First-principles data

Task: estimate the DFT-PBEsol result for Fe₃YLa₂Si₆ (C2/m).
Answer: formation energy -0.70 eV/atom

Q: What does PET-OMAD-S+D3(BJ) (machine-learned potential) give for CdI2-type SiS2 (P-3m1) (+0.75% uniaxial strain along [11-20])?
A: The lowest optical phonon at the zone centre (negative if imaginary) is 252.7 cm⁻¹.

Q: What does CAM-B3LYP+SOC give for Sc₅LaO₉ (Cm) (-0.8% uniaxial strain along [010])?
A: The computed band gap is 7.91 eV.

Task: estimate the DFT-r2SCAN result for ZnSrO₂ (R3̄m) (-1% biaxial strain in the (10-10) plane).
Answer: lattice constant a 3.834 Å, lattice constant c 17.70 Å, density 4.134 g/cm³, mean distance to the nearest neighbour 1.930 Å, shortest distance from Sr to its first shell of neighbours 2.509 Å and longest distance from Sr to its first shell of neighbours 2.524 Å

Task: estimate the PET-OMat-S (machine-learned potential) result for CdRu₂Ba (R3̄m).
Answer: bulk modulus 64 GPa

Q: What does CHGNet 0.3.0 (machine-learned potential) give for ordered In₀.₂₅Ga₀.₇₅As (I4̄2m)?
A: The lowest optical phonon at the zone centre (negative if imaginary) is -27.93 cm⁻¹.

Q: What does DFT-PBEsol give for ZnMgSi (F4̄3m) (on the lattice of MgZnGa)?
A: The density of states within about 0.2 eV of the Fermi level is 0.189 states/eV per atom, the mean Fermi velocity is 7.746 10⁵ m/s, the Drude plasma energy (mean over directions) is 3.972 eV and the resistivity times mean free path, ρλ (mean over directions) is 24.86 10⁻¹⁶ Ω m².

Q: What does DFT-PBEsol give for ordered Ga₀.₈In₀.₂As (I4̄m2)?
A: The volume is 23.7 Å³/atom.

Task: estimate the DFT-PBEsol result for TaBiSrBaO₆ (Cm).
Answer: formation energy -2.61 eV/atom

Q: What does DFT-r2SCAN give for Mg2HfTiO6 (R3)?
A: The highest zone-centre vibration of the computed cell is 773.3 cm⁻¹ and the energy of mixing from MgTiO3 and MgHfO3 in the R3c structure is 13.99 meV/atom.

Q: What does SevenNet-l3i5 (machine-learned potential) give for Cu₈NiCo (P2/m)?
A: The bulk modulus is 178 GPa.

Q: What does DFT-HSE06 give for ZnCuLiMg (F4̄3m)?
A: The shear modulus (Hill average) is 18.43 GPa, the Young's modulus (Hill average) is 49.13 GPa, the elastic constant C11 is 54.74 GPa, the elastic constant C12 is 46.11 GPa, the elastic constant C44 is 42.94 GPa and the Poisson's ratio (Hill average) is 0.333.

Q: What does DFT-HSE06 give for SrAgAs (P4/nmm)?
A: The lattice constant a is 4.468 Å, the lattice constant c is 7.411 Å, the density is 6.071 g/cm³, the mean distance to the nearest neighbour is 2.970 Å and the mean distance from Ag to its 4 nearest neighbours is 2.844 Å.

Task: estimate the MS0 result for Cu₃Mg₃S₄Te₂ (P3m1).
Answer: formation energy -0.53 eV/atom

Task: estimate the PBEsol+D3 result for K₂HOCl (P2₁/m).
Answer: mean electron effective mass 0.46 m_e

Q: What does DFT-PBEsol give for LiTiRuBi (F-43m)?
A: The hole mass (harmonic mean over directions) is 0.763 m_e, the shear modulus (Hill average) is 46.30 GPa, the Young's modulus (Hill average) is 124.6 GPa, the elastic constant C11 is 182.0 GPa and the elastic constant C12 is 111.5 GPa.

Q: What does DFT-r2SCAN give for GaCdSbTe (R3m) (+1.5% biaxial strain in the (0001) plane)?
A: The energy relative to the unstrained cell is 3.952 meV/atom and the mean in-plane stress, positive in tension is 1.295 GPa.

Task: estimate the r2SCAN+SOC result for AgRhIrCa₂ (Cm).
Answer: density of states within about 0.4 eV of the Fermi level 0.578 states/eV per atom and energy of mixing from Ca2Rh2Ag and Ca2Ir2Ag in the Immm structure 14.25 meV/atom

Q: What does r2SCAN+D3(BJ) give for ordered In₀.₂₅Al₀.₇₅N (R3m) (remark: without LO-TO splitting)?
A: The highest zone-center phonon frequency is 854 cm-1.

Task: estimate the DFT-r2SCAN result for Cu2HgGeTe2SSe (Cm) (-1.2% uniaxial strain along [001]) (remark: without LO-TO splitting).
Answer: highest zone-center phonon frequency 323 cm-1

Q: What does DFT-PBEsol give for Cd₅Y (F4̄3m) (remark: without LO-TO splitting)?
A: The highest zone-center phonon frequency is 207 cm-1.

In experiments on InP (F-43m), the volume is 25.41 Å³/atom (diffraction).
Q: What does DFT (LDA) give for InP (Cmc2₁)?
A: The volume is 24.7 Å³/atom.

Q: What does HSE06+D3(BJ) give for GeSn₂S₅Se (P3m1)?
A: The mean electron effective mass is 0.41 m_e.

Task: estimate the SevenNet-0 (machine-learned potential) result for CuAl3 (Pm-3n).
Answer: formation energy 0.03 eV/atom